Zn<sub>4</sub>PS<sub>2</sub>Cl (space group I-42m, #121) by HSE06 => enthalpy of formation -0.80 eV/atom
Mg2Cr8Pd9Pt4Ag (space group P4/mmm) by r2SCAN => enthalpy of formation -0.36 eV/atom
Zr2Te3 (space group R-3) by r2SCAN+rVV10 => enthalpy of formation -1.08 eV/atom
As<sub>6</sub>S<sub>5</sub> (space group P1, #1) by r2SCAN+rVV10 => enthalpy of formation -0.13 eV/atom
RhKSe<sub>2</sub> (space group R-3m, #166) by HSE06 => enthalpy of formation -0.93 eV/atom
NiLaO<sub>3</sub> (space group P6<sub>3</sub>/mmc, #194) by r2SCAN => enthalpy of formation -2.42 eV/atom
MgRb<sub>4</sub>O<sub>3</sub> (space group P2<sub>1</sub>/c, #14) by r2SCAN+rVV10 => enthalpy of formation -1.55 eV/atom
YHf2Re6 (space group I41/amd) by r2SCAN => enthalpy of formation -0.31 eV/atom
CuIr<sub>3</sub>Sc<sub>4</sub>Ba (space group P4/nmm, #129) by r2SCAN => enthalpy of formation -0.79 eV/atom
Sn<sub>3</sub>AgTe<sub>4</sub> (space group Pm-3m, #221) by r2SCAN => enthalpy of formation -0.19 eV/atom
HgCu<sub>2</sub>GeTeSe<sub>3</sub> (space group Cm, #8) by r2SCAN+rVV10 => enthalpy of formation -0.24 eV/atom
Zr<sub>30</sub>In<sub>4</sub>BCBi<sub>18</sub> (space group P31m, #157), ISPIN = 1 by r2SCAN => enthalpy of formation -0.49 eV/atom
Al<sub>4</sub>In<sub>4</sub>SbAs<sub>7</sub> (space group P222<sub>1</sub>, #17) by r2SCAN+rVV10 => enthalpy of formation -0.43 eV/atom
CoTh (space group Cmcm, #63) by r2SCAN => enthalpy of formation -0.17 eV/atom
MoNa<sub>2</sub>O<sub>4</sub> (space group Fd-3m, #227) by r2SCAN+U => enthalpy of formation -2.16 eV/atom; vs experiment: formation enthalpy -1466 kJ/mol (powder, 298.15 K, solution calorimetry in NaOH solution)
Al<sub>2</sub>In<sub>2</sub>Zn<sub>3</sub>CdAs<sub>4</sub>S<sub>4</sub> (space group P1, #1) by r2SCAN => enthalpy of formation -0.69 eV/atom
HfAgCsSe<sub>2</sub>S (space group Pnma, #62) by r2SCAN+rVV10 => enthalpy of formation -1.34 eV/atom
In<sub>2</sub>Sr<sub>2</sub>Ba<sub>2</sub>N (space group I4<sub>1</sub>/amd, #141) by r2SCAN+rVV10 => enthalpy of formation -0.62 eV/atom
K2PbSnBr2Cl4 (space group P21/c, #14) by r2SCAN+rVV10 => enthalpy of formation -1.59 eV/atom
Al<sub>2</sub>PtNi (space group Fm-3m, #225) by r2SCAN+rVV10 => enthalpy of formation -0.84 eV/atom
ScTe<sub>2</sub> (space group P-3m1, #164) by r2SCAN+D4 => enthalpy of formation -1.04 eV/atom
Ga<sub>3</sub>In<sub>2</sub>Bi<sub>3</sub>O<sub>12</sub> (space group Ia-3d, #230) by r2SCAN => enthalpy of formation -1.73 eV/atom
CuLiTe (space group F-43m, #216) by r2SCAN+rVV10 => enthalpy of formation -0.61 eV/atom
Sc<sub>2</sub>Zn<sub>2</sub>Ba<sub>3</sub>As<sub>2</sub>O<sub>5</sub> (space group I4/mmm, #139) by HSE06 => enthalpy of formation -2.43 eV/atom